Calculated properties

## orthorhombic ordered Sn0.5Si0.5O2 (#65)
rev-vdW-DF2 results
calculated VBM–CBM gap: 1.86 eV

## monoclinic ordered Ga0.25Al0.75N (#12)
GLLB-SC results
effective mass of electrons: 0.31 m₀

## greenockite (CdS)
PW91 results
V/N: 25.8 A^3/atom
experiment: volume = 25.12 Å³/atom (diffraction)

## rhombohedral PbSnAs2 (#160)
vdW-DF results
calculated minimum direct band gap: 0.351 eV

## Sb2OS2, sheet, +2.4% uniaxial strain in its plane, at right angles to a shortest lattice vector
r²SCAN results
conduction band minimum below the vacuum level: 3.30 eV

## cubic ordered Ge0.5Si0.5O2 (#216), fixed ZrSiO4 cell
PBE results
remark: doubtful
ε_s: 6.3

## monoclinic CoGe, (001) biaxial strain, ε = +2.4%
PBEsol results
longest Ge–neighbour distance in the first coordination sphere: 2.559 Å
(001) out-of-plane strain: -1.431 %

## AuAg (Pm-3m)
PBEsol results
calculated VBM–CBM gap: 0.00 eV

## rhombohedral In2Ga3SbAs4 (#160)
PBEsol results
formation energy: -0.17 eV per atom

## tetragonal Ba2SnTiO6 (#123), (110) biaxial strain, ε = -1%
rigid-ion Morse (force field) results
strain energy: 2.806 meV atom⁻¹
average in-plane stress (σ_xx + σ_yy)/2 (tensile > 0): -3.397 GPa

## cubic perovskite CsGeCl3
PBEsol results
minimum optical phonon frequency ω_min at the Γ point (imaginary modes negative): -78.18 cm-1

## Ta2Nb3C5 (Immm), on the lattice of Ta2Nb3N5
PBEsol results
remark: doubtful
density of states within about 0.2 eV of the Fermi energy: 0.315 states/eV per atom

## HfZrS4, sheet, -1.5% biaxial strain in its plane
PBE0@PBE results
ionization energy: 7.21 eV

## trigonal In2AlN3 (#156)
PBEsol results
lattice parameter a: 3.377 Å
c-axis length: 8.366 Å
density ρ: 6.003 g/cm³
mean nearest-neighbor separation: 2.017 Å

## CuAu-ordered AgInSe2
PBEsol results
remark: doubtful
VRH shear modulus G: 13.35 GPa
VRH Young's modulus: 37.07 GPa
elastic stiffness c11: 77.49 GPa
elastic stiffness c12: 37.68 GPa
elastic stiffness c13: 49.40 GPa
elastic stiffness c33: 68.23 GPa

## monoclinic LuScTa2Se8 (#8)
HSE06 results
calculated minimum direct band gap: 1.306 eV

## CsCl-type CuZr, under uniaxial strain of -0.8% in the [110] direction
MACE-MPA-0 (machine-learned potential) results
strain energy: 0.282 meV atom⁻¹
σ (uniaxial, tension positive): -0.647 GPa

## monoclinic In3TeSeS (#8)
PBE+D3(BJ) results
bulk modulus B_0: 23 GPa

## SnGeBi4Te8, 2D sheet, both in-plane lattice constants changed by +1.2%
PBE results
conduction band minimum below the vacuum level: 4.46 eV

## tetragonal BaCaTi2O6 (#99)
PBE results
remark: doubtful
effective mass of electrons: 0.71 m₀

## cubic K2BiNbO6 (#225)
PBE results
effective mass of electrons: 0.25 m₀

## W3GeSi5 (Fmm2), at 4 GPa
SCAN results
remark: doubtful: the average over energy may be far from the value at the Fermi level itself, and can even change the other way
density of states within about 0.2 eV of the Fermi energy: 0.067 states/eV per atom

## Fe3CoNi2 (P4/mmm)
PBE results
net magnetization: 1.76 μB per atom

## tetragonal CrVO4 (#113), (100) biaxial strain, ε = +1.2%
PBE results
net magnetization: 0.50 μB per atom